DFT results

MgO2 (Immm) / r²SCAN / volume per atom 9 Å^3/atom
V2B3 (Cmcm, #63), -2% (001) biaxial strain / r²SCAN / volume per atom 8 Å^3/atom [measured: unstrained V2B3 (Cmcm): volume = 8.41 Å³/atom (diffraction)]
Au2BrI (P-421m, #113) / r2SCAN+D3(BJ) / volume per atom 30 Å^3/atom
BaPb2N2 (P-3m1, #164) / SCAN / volume per atom 22 Å^3/atom
VNbMo6 (Amm2, #38) / SOGGA / volume per atom 15 Å^3/atom
ZnCdHgAsI3 (Pm, #6) / LDA / volume per atom 33 Å^3/atom
zinc blende InN, -2.4% uniaxial strain parallel to [111] / GFN1-xTB (tight binding) / volume per atom 17 Å^3/atom [measured: unstrained InN (P63mc): volume = 15.39 Å³/atom (diffraction)]
wurtzite CdSe (P63mc, #186) / PBEsol+D3(BJ) / volume per atom 27 Å^3/atom [measured: volume = 28.05 Å³/atom (diffraction)]
Ga2AlBP4 (Amm2, #38) / GFN1-xTB (tight binding) / volume per atom 20 Å^3/atom
PbSi3CGe3 (Pmm2, #25), +3.6% (100) biaxial strain / r²SCAN / volume per atom 22 Å^3/atom
MoPtNi2 (I4/mmm) / TM / volume per atom 13 Å^3/atom
Ga6P2AsSb3 (P3m1, #156), +1.2% uniaxial strain parallel to [0001] / r2SCAN+SOC / volume per atom 25 Å^3/atom
Rb2CsKAg4S4 (C2/m), -1% biaxial strain in the (100) plane / r²SCAN / volume per atom 27 Å^3/atom
Nb2TiSnS8 (P-1, #2) / rVV10 / volume per atom 21 Å^3/atom
Sn5S2Se2Te (R3m, #160) / GGA-PBEsol / volume per atom 26 Å^3/atom
Li2ThSnSe4 (P2/m, #10), -3% (001) biaxial strain / rVV10 / volume per atom 25 Å^3/atom
NaAgGa2O4 (R-3m, #166), 1/1 SL / r²SCAN / volume per atom 12 Å^3/atom
YAu2Ge2 (I4/mmm, #139) / HSE / volume per atom 20 Å^3/atom
Ga2Te3 (P21/m) / r²SCAN / volume per atom 32 Å^3/atom
PbCdBr2I2 (C2/m) / rVV10 / volume per atom 36 Å^3/atom
Ga4BP4Sb (R3m, #160), pressurized to 9 GPa / LDA / volume per atom 18 Å^3/atom
Hg4ZnS4Se (R3m) / r2SCAN+rVV10 / volume per atom 25 Å^3/atom
Mg2AgGaTe4 (I-42m, #121), +3% uniaxial strain parallel to [001] / HISS / volume per atom 32 Å^3/atom
Mo3WC4 (Cm, #8) / GGA-PBEsol / volume per atom 11 Å^3/atom
InAl3B2As6 (P3m1, #156) / N12 / volume per atom 20 Å^3/atom
LaMnRuP2 (I-4m2, #119) / r²SCAN / volume per atom 17 Å^3/atom
YZr3 (Pmm2, #25) / rMS-RPBEl / volume per atom 25 Å^3/atom
Mg3Zn2Te5 (I-4m2) / r²SCAN / volume per atom 32 Å^3/atom
t-LaNbO4 / r²SCAN / volume per atom 14 Å^3/atom [measured: LaNbO4 (C2/c): volume = 13.95 Å³/atom (diffraction)]
Ba2YLuO5 (P1, #1) / r2SCAN+D3(BJ)-ATM / volume per atom 18 Å^3/atom
HfZrMo2Si2 (I4mm, #107) / HSE / volume per atom 17 Å^3/atom
BaO4Br2 (Ccce, #68) / r2SCAN+D3(BJ) / volume per atom 19 Å^3/atom